Computed values

TaC (tantalum carbide) [P6̄2m], biaxial ε∥ = -3%, (101̄0) plane / PBEsol / V/N 12 Å³ per atom; vs experiment: unstrained TaC (Fm-3m): volume 11.04 Å³/atom (diffraction)
MnAl₂Ga [P6₃/mmc], 90-degree spiral spin configuration / PBEsol / V/N 15 Å³ per atom
MgSn₂P₂ [R3̄m] / PBEsol / V/N 22 Å³ per atom
C₈H₁₀N₁₄O₄ [P1̄], biaxial ε∥ = -1%, (001) plane / rVV10 / V/N 10 Å³ per atom; vs experiment: unstrained C8H10N14O4 (P-1): volume 9.96 Å³/atom (150 K, diffraction)
Na₂CdGeS₄ [I4̄2m] / HSE06 / V/N 25 Å³ per atom
Ti₄Ga₃Al [Pmm2] / r²SCAN / V/N 16 Å³ per atom
Ti₃ZrIn₂C₂ [P3̄m1] / r²SCAN / V/N 16 Å³ per atom
Co3Cu [P-6m2], +1.6% biaxial strain in the (0001) plane / PBEsol / V/N 11 Å³ per atom